Within PET-OMAD-S (machine-learned potential), monoclinic CsKCAs2 [Cm, monoclinic] (periodic 3/3 multilayer) is found to have a formation energy from the elements of 0.07 eV per atom.
rhombohedral Ti2Ru3Sb2 [R3m, rhombohedral] was studied in MACE-MPA-0 (machine-learned potential), where its formation energy from the elements equals -0.58 eV per atom.
NbMo2Ru3 [P-6m2] was studied in SOGGA11 (remark: doubtful: it includes the strain energy of another functional's geometry), where its formation energy from the elements equals 0.04 eV per atom.
Within DFT (LDA), AgCuZrS3 [Cmcm] (remark: doubtful: it includes the strain energy of another functional's geometry) is found to have a formation energy from the elements of -0.94 eV per atom.
NbVRu3Ge2 [R3m] (1 + 1 superlattice) was studied in TM (remark: doubtful: it includes the strain energy of another functional's geometry), where its formation energy from the elements equals -0.46 eV per atom.
CsCl-type RhAl was studied in RPA@r2SCAN, where its formation energy from the elements equals -1.10 eV per atom. In experiments on it, the formation enthalpy is -212.7 kJ/mol (powder, direct synthesis calorimetry).
orthorhombic WCr5 [Cmmm, orthorhombic] was studied in RPA@r2SCAN, where its formation energy from the elements equals 0.06 eV per atom.
tetragonal HfZrAg2Sn4 [P4mm, tetragonal] was studied in PET-OMat-S (machine-learned potential), where its formation energy from the elements equals -0.25 eV per atom.